1. 2H-zinc selenide, +2% (11-20) biaxial strain: Stillinger-Weber (force field) V/N 23.3 Å3/atom [lab value: unstrained ZnSe (P63mc): volume 22.39 Å³/atom (diffraction)]
2. K2AgOBr (space group P4/mmm): GAM bulk modulus 26 GPa
3. Cu2CdSnS2Se2 (space group Fmm2): SevenNet-0 (machine-learned potential) V/N 23.5 Å3/atom
4. PbCdSSe (space group R3m): OFR2 hole effective mass mh* harmonically averaged over directions 0.493 mₑ
5. Na2NiZnO4 (space group P2/m), uniaxial [100] strain of -1.2%: vdW-DF-C09 computed E_gap 0.00 eV
6. ordered Rb2Sn1.5Ge0.5SbBi (space group Cm): DFT-HSE06 V/N 38.9 Å3/atom
7. Ti3Mo2Si2C7 (space group R3m): DFT-r2SCAN lattice parameter along the a axis 3.218 Å, cell length c 57.26 Å, calculated density 4.616 g/cc, mean nearest-neighbour (NN) spacing 1.964 Å, shortest Ti nearest-neighbour distance 2.006 Å, longest Ti–neighbour distance in the first coordination sphere 2.104 Å
8. ordered In0.75Ga0.25Te0.25S0.75 (space group Pm), +0.5% (001) biaxial strain: DFT-PBEsol (remark: doubtful) static dielectric constant κ 24.3
9. ordered Cs1.5Rb0.5AuSb (space group Pm): DFT-HSE06 computed minimum vertical band gap 1.635 eV
10. PbHg2ZnTe4 (space group P3m1): PET-OMat-S+D3(BJ) (machine-learned potential) V/N 35.8 Å3/atom
11. InAl4P3As2 (space group Imm2), -1.2% biaxial strain in the (001) plane: DFT-r2SCAN computed minimum vertical band gap 1.965 eV
12. CaMg5Sb4 (space group P-3m1): PET-MAD-S 1.6 (machine-learned potential) bulk modulus 42 GPa
13. YPd (space group Cmcm), +1.2% uniaxial strain along [010]: DFT-HSE06 V/N 22.5 Å3/atom
14. LaPdMnGe2 (space group I-4m2), at 10 GPa: DFT-HSE06 density of states within about 0.2 eV of the Fermi energy 0.224 states/eV per atom, near-EF spin polarization 17.33 %, highest spin magnetic moment among all atomic sites 4.161 μ_B
15. ScLa2Al2 (space group Cmmm): HISS density of states within about 0.2 eV of the Fermi energy 0.517 states/eV per atom
16. SrTl2Sb2 (space group R-3m): SCAN density of states within about 0.2 eV of the Fermi energy 0.139 states/eV per atom
17. BeMg4S4Te (space group R3m): PET-OMAD-S (machine-learned potential) elastic stiffness coefficient c44 10.59 GPa, Voigt-Reuss-Hill Poisson ratio ν_VRH 0.376, vL (polycrystal) 5.218 km/s, speed of sound (shear waves, polycrystal) 2.326 km/s, Debye characteristic temperature from elastic data 276.3 K
18. LiCu3 (space group Pm-3m), under +3.6% shear between [110] and [001]: rev-vdW-DF2 wavenumber of the lowest-lying optical phonon at the Brillouin zone centre (negative if imaginary) 161.7 cm⁻¹
19. K2Bi2O5 (space group P1): MACE-MPA-0 (machine-learned potential) V/N 21.1 Å3/atom
20. Hf2Zr3NbN6 (space group P-6m2): DFT-HSE06 (remark: doubtful: it includes the strain energy of another functional's geometry) E_f -1.67 eV atom⁻¹
21. Cu2HgGeS2Se2 (space group C2): DFT-r2SCAN wavenumber of the lowest-lying optical phonon at the Brillouin zone centre (negative if imaginary) 39.85 cm⁻¹
22. AlBP2 (space group P-4m2), same cell size and shape as AlBAs2: DFT-PBEsol (remark: without LO-TO splitting) ω_max(Γ) 615 cm⁻¹
23. LiBiCl6 (space group P312): DFT-r2SCAN wavenumber of the lowest-lying optical phonon at the Brillouin zone centre (negative if imaginary) 54.91 cm⁻¹
24. Ti3NbMoGa3 (space group P4mm): HSE12s V/N 16.0 Å3/atom